GaAl3N4 in Pm, +1% biaxial strain in the (010) plane
functional: r2SCAN meta-GGA
remark: without LO-TO splitting
highest zone-center phonon: 738 cm⁻¹

intermetallic RuNiAl<sub>2</sub> in P4/mmm, #123, biaxial ε<sub>∥</sub> = +3%, (001) plane
functional: PET-OMat-S (machine-learned potential)
remark: without LO-TO splitting
highest zone-center phonon: 401 cm⁻¹

CrCoCuPb in F-43m
functional: MACE-MPA-0 (machine-learned potential)
remark: without LO-TO splitting
highest zone-center phonon: 174 cm⁻¹

zinc-blende InAs in F-43m, -1.2% biaxial strain in the (111) plane
functional: GGA-PBEsol
remark: without LO-TO splitting
highest zone-center phonon: 213 cm⁻¹
measured: unstrained InAs (F-43m): highest zone-centre phonon 217 cm⁻¹ (at room temperature, by Raman scattering)

intermetallic TaZn<sub>2</sub> in Fd-3m, #227, in the unit cell of MgZn<sub>2</sub>
functional: GGA-PBEsol
remark: without LO-TO splitting
highest zone-center phonon: 287 cm⁻¹

rock-salt scandium nitride, +3% biaxial strain parallel to (111), zero out-of-plane strain
functional: GGA-PBEsol
remark: without LO-TO splitting
highest zone-center phonon: 247 cm⁻¹
measured: ScN (Fm-3m): highest zone-centre phonon 340.7 cm⁻¹ (film, spectroscopic ellipsometry)

SiGe in R-3m, #166, biaxial ε<sub>∥</sub> = +2%, (0001) plane
functional: GGA-PBE
remark: without LO-TO splitting
highest zone-center phonon: 446 cm⁻¹
measured: Si0.5Ge0.5 (diamond-type random alloy, Fd-3m): highest zone-centre phonon 490 cm⁻¹ (film, 300 K, Raman scattering)

Li<sub>2</sub>AuP (lithium gold phosphide) in Cmcm, #63
functional: GGA-PBE
remark: without LO-TO splitting
highest zone-center phonon: 421 cm⁻¹

CdBe<sub>4</sub>S<sub>3</sub>Se<sub>2</sub> in R3m, #160
functional: r2SCAN meta-GGA
remark: without LO-TO splitting
highest zone-center phonon: 641 cm⁻¹

GeSi<sub>3</sub> in P3m1, #156, biaxial ε<sub>∥</sub> = -1.5%, (0001) plane
functional: GFN1-xTB (tight binding)
remark: without LO-TO splitting
highest zone-center phonon: 466 cm⁻¹
measured: Si0.75Ge0.25 (diamond-type random alloy, Fd-3m): highest zone-centre phonon 502 cm⁻¹ (film, 300 K, Raman scattering)

In<sub>2</sub>GaSbAs<sub>2</sub> in Imm2, #44
functional: GGA-PBEsol
remark: without LO-TO splitting
highest zone-center phonon: 245 cm⁻¹

hafnium monosilicide in Cmmm, #65, in the unit cell of TiSi
functional: GGA-PBEsol
remark: without LO-TO splitting
highest zone-center phonon: 413 cm⁻¹